| Crystal | Space group | System | measured | Theory | Remark | Result |
|---|---|---|---|---|---|---|
| TiSn2SSe5 | P3m1 | - | - | r2SCAN+rVV10 | doubtful: the gap is so narrow that the bands may be inverted | average electron effective mass 0.65 m_0 |
| Cs2PbF6 | P-3m1, no. 164 | - | - | HSE06 | doubtful | direction-averaged hole mass m_h (harmonic mean) 6.337 m_0 |
| Bi2GeO5 | Cmc2_1, no. 36 | under biaxial strain of +3% in the (001) plane, other dimensions fixed | - | PBEsol | - | E_strained − E_unstrained 14.56 meV atom⁻¹; mean in-plane stress (negative in compression) 4.869 GPa |
| Pd2ZnAl | P4/mmm, no. 123 | - | - | HSE06 | - | formation energy -0.9 eV per atom |
| Hf3Se2 | I4/mmm | +1% uniaxial strain along [110] | - | r2SCAN+D3(BJ) | - | density of electronic states g(E) within roughly 0.2 eV on either side of the Fermi level 0.296 states/eV per atom; E_strained − E_unstrained 1.803 meV atom⁻¹; uniaxial tensile stress (negative in compression) 2.588 GPa |
| Sc2InN3 | Immm, no. 71 | +1.6% biaxial strain parallel to (010) | - | AM05 | - | calculated VBM–CBM gap 1.1 eV |
| Au2SiS3 | Cc | - | - | PBEsol | - | direction-averaged hole mass m_h (harmonic mean) 0.571 m_0; VRH shear modulus G 13.44 GPa; VRH Young's modulus 32.91 GPa; ν_VRH 0.225; isotropic aggregate V_P 2.344 km/s |
| rock-salt MgTe | - | - | MgTe (phase not stated): zone-centre TO phonon 235 cm⁻¹ (300 K, Raman spectroscopy) | r2SCAN | without LO-TO splitting | highest Γ-point phonon frequency 145 cm-1 |
| NaLi2Sb | R3m, no. 160 | - | - | B3PW91 | - | calculated min. direct gap 1.540 eV |
| CoGa2Se4 | I-42m, no. 121 | - | - | PBEsol0 | - | volume 23 Å³ per atom |
| KAsF6 | R-3, no. 148 | under uniaxial strain of +1.5% in the [0001] direction | unstrained KAsF6 (R-3): volume 14.17 Å³/atom (291 K, diffraction) | r2SCAN | - | volume 14 Å³ per atom |
| Cu2PbTe3 | Imm2, no. 44 | - | - | r2SCAN | without LO-TO splitting | highest Γ-point phonon frequency 171 cm-1 |
| Nb2Ru3Al | Cmmm, no. 65 | - | - | OFR2 | - | density of electronic states g(E) within roughly 0.2 eV on either side of the Fermi level 0.600 states/eV per atom |
| MnBeZn2O4 | I-42m, no. 121 | - | - | MS1 | - | largest local magnetic moment (spin contribution) 4.447 μ_B |
| MgHg2ZnTe4 | P3m1, no. 156 | constrained to the CdHg2ZnTe4 lattice | - | PBEsol | - | lowest Γ-point phonon frequency excluding acoustic modes (imaginary reported as negative) 18.99 cm-1 |
| Na2Li2BaP2 | R-3m, no. 166 | - | - | r2SCAN+D3(BJ)-ATM | - | formation energy -0.8 eV per atom |
| LaRhBN | P4/nmm | - | - | r2SCAN | - | calculated VBM–CBM gap 0.0 eV |
| PtCu2 | P-62m, no. 189 | - | - | LDA | - | density of electronic states g(E) within roughly 0.2 eV on either side of the Fermi level 0.454 states/eV per atom |
| KBaAgVSe4 | I-4, no. 82 | - | - | vdW-DF-cx | - | total magnetic moment per atom 0.1 μ_B/atom |
| As4Se7 | P-1, no. 2 | - | - | rev-vdW-DF2 | - | calculated VBM–CBM gap 0.0 eV |
| CsNaAuBi | Ama2, no. 40 | - | - | PET-OMAD-S (machine-learned potential) | - | VRH shear modulus G 8.29 GPa; VRH Young's modulus 21.26 GPa; ν_VRH 0.282; isotropic aggregate V_P 2.081 km/s; transverse elastic wave velocity in the polycrystal 1.147 km/s; Debye temperature from elastic wave velocities 114.2 K |
| Sr2MoWO8 | I-4, no. 82 | - | - | PBEsol | - | isotropic aggregate V_P 4.558 km/s; transverse elastic wave velocity in the polycrystal 2.431 km/s; Debye temperature from elastic wave velocities 332.0 K |
| tetragonal scheelite BiVO4 | I41/a | +2% uniaxial strain along [001] | - | r2SCAN | - | strain averaged over the two transverse directions -0.569 % |
| BaCuF4 | P4/mbm | - | - | MVS | doubtful | direction-averaged hole mass m_h (harmonic mean) 5.936 m_0 |
| kesterite Cu2ZnSnSe4 | I-4 | - | thermal conductivity 3.2 W/(m K), thermal conductivity 3.3 W/(m K) (300 K) | PET-MAD-S 1.6 (machine-learned potential) | - | lattice thermal conductivity (κ_xx + κ_yy + κ_zz)/3 at 300 K 5.508 W m-1 K-1; 300 K lattice thermal conductivity (LTC) transverse to the c axis 5.443 W m-1 K-1; lattice thermal conductivity κ_L along c at 300 K 5.638 W m-1 K-1; κ_l,avg (300 K, no isotope scattering) 5.561 W m-1 K-1 |
| Ta8Ni3C | P422, no. 89 | constrained to the Ta8Si3C lattice | - | PBEsol | - | density of electronic states g(E) within roughly 0.4 eV on either side of the Fermi level 0.860 states/eV per atom |
| BaMgBiF | P4/nmm, no. 129 | +1% biaxial strain parallel to (001) | - | r2SCAN | - | E_strained − E_unstrained 1.109 meV atom⁻¹; mean in-plane stress (negative in compression) 0.652 GPa |
| SnGe4Pb | Imm2, no. 44 | pressurized to 3 GPa | - | optB88-vdW | - | calculated VBM–CBM gap 0.0 eV |
| La2Rh3Ge | R-3m | - | - | PBEsol | - | volume 18 Å³ per atom |
| Pb2NiN2 | Fmmm, no. 69 | - | - | PBEsol+DMFT | - | largest persistent d-electron local moment in the paramagnet 0.288 μ_B; maximum equal-time d-shell moment 1.068 μ_B; effective mass enhancement 1.416 |
| Cd6Zn2SSe7 | P3m1, no. 156 | - | - | MACE-MPA-0 (machine-learned potential) | without LO-TO splitting | highest Γ-point phonon frequency 260 cm-1 |
| MgHg2Zn3S6 | P3m1, no. 156 | pressurized to 2 GPa | - | PET-MAD-S 1.6 (machine-learned potential) | - | volume 22 Å³ per atom |